Computed values

At the PET-OMAD-S (machine-learned potential) level, AuCd-type PtMo shows an average volume per atom of 14.9 Å³/atom.
At the SevenNet-l3i5 (machine-learned potential) level, AlScN$_{2}$ in P4/mmm (-2.4% biaxial strain in the (100) plane) shows an average volume per atom of 9.9 Å³/atom.
At the PBE+U level, VMn$_{2}$RbO$_{7}$ in P2/c shows an average volume per atom of 12.6 Å³/atom.
At the SevenNet-l3i5 (machine-learned potential) level, AgNbO3 in R3c shows an average volume per atom of 12.9 Å³/atom. Experiment gives AgNbO3 (Pbcm) a volume of 12.15 Å³/atom (292 K, diffraction).
At the PET-OMAD-S (machine-learned potential) level, NbTaP$_{2}$ in P$\bar{6}$m2 (at 16 GPa) shows an average volume per atom of 14.4 Å³/atom.
According to MACE-MPA-0 (machine-learned potential), orthorhombic strontium tin oxide in Pnma has an average volume per atom of 13.7 Å³/atom. When it is measured, the volume is 13.13 Å³/atom (diffraction).
At the DFT-PBE level, In3GaSb2P2 in Cmm2 (at 4 GPa) shows an average volume per atom of 27.9 Å³/atom.
According to BLYP, AgNaF$_{2}$ in P4/mmm has an average volume per atom of 15.4 Å³/atom.
At the PBE+D4 level, CdZn3O4 in Amm2 shows an average volume per atom of 13.8 Å³/atom.
According to DFT-r2SCAN, rocksalt columbium carbide in Fm$\bar{3}$m has an average volume per atom of 11.4 Å³/atom. Measurements on it find a volume of 11.16 Å³/atom (diffraction).
According to DFT-PBEsol, CoFeMn$_{2}$ in Pmm2 (-1% uniaxial strain along [001]) (remark: doubtful) has an average volume per atom of 10.0 Å³/atom.
According to DFT-PBEsol, Li2Cr3SO8 in R-3m has an average volume per atom of 9.8 Å³/atom.
According to MACE-MPA-0 (machine-learned potential), NiCoSi$_{4}$ in P4/mmm (-1.2% biaxial strain in the (001) plane) has an average volume per atom of 13.0 Å³/atom.
At the PET-OMat-S (machine-learned potential) level, Sn$_{2}$GeSi in R3m (+2.4% biaxial strain in the (0001) plane) shows an average volume per atom of 30.1 Å³/atom.
At the DFT-PBEsol level, δ′-Ti2N in I41/amd shows an average volume per atom of 12.3 Å³/atom. When it is measured, the volume is 12.58 Å³/atom (diffraction).
At the DFT-r2SCAN level, AlMn$_{3}$C in Pm$\bar{3}$m (at 10 GPa) (remark: doubtful) shows an average volume per atom of 11.5 Å³/atom.
According to DFT (LDA), gamma-Si3N4 in Fd-3m has an average volume per atom of 8.1 Å³/atom. In experiments on Si3N4 (P63/m), the volume is 10.39 Å³/atom (150 K, diffraction).
At the PBE+D3(BJ) level, Mo2S3Se in Cm shows an average volume per atom of 17.8 Å³/atom.
At the GFN1-xTB (tight binding) level, SnGe in P6$_{3}$mc (at 6 GPa) shows an average volume per atom of 26.2 Å³/atom.
According to DFT-PBEsol, rutile tantalum(IV) oxide has an average volume per atom of 11.7 Å³/atom. Measurements on TaO2 (I41/a) find a volume of 11.31 Å³/atom (diffraction).
According to DFT-PBE, VMoCo2Si2 in P-4m2 (at 6 GPa) has an average volume per atom of 13.4 Å³/atom.
According to PET-OMAD-S+D3(BJ) (machine-learned potential), HfZr$_{3}$O$_{8}$ in P4/mmm has an average volume per atom of 10.6 Å³/atom.
At the DFT-PBEsol level, CoSnF6 in Fm-3m shows an average volume per atom of 15.8 Å³/atom. As measured, CoSnF6 (R-3) has a volume of 13.65 Å³/atom (diffraction).
According to DFT-PBEsol, MnB$_{2}$ (manganese diboride) in P6/mmm (+1.5% biaxial strain in the (0001) plane) has an average volume per atom of 7.6 Å³/atom. Experimentally, unstrained MnB2 (P6/mmm) has a volume of 7.93 Å³/atom (diffraction).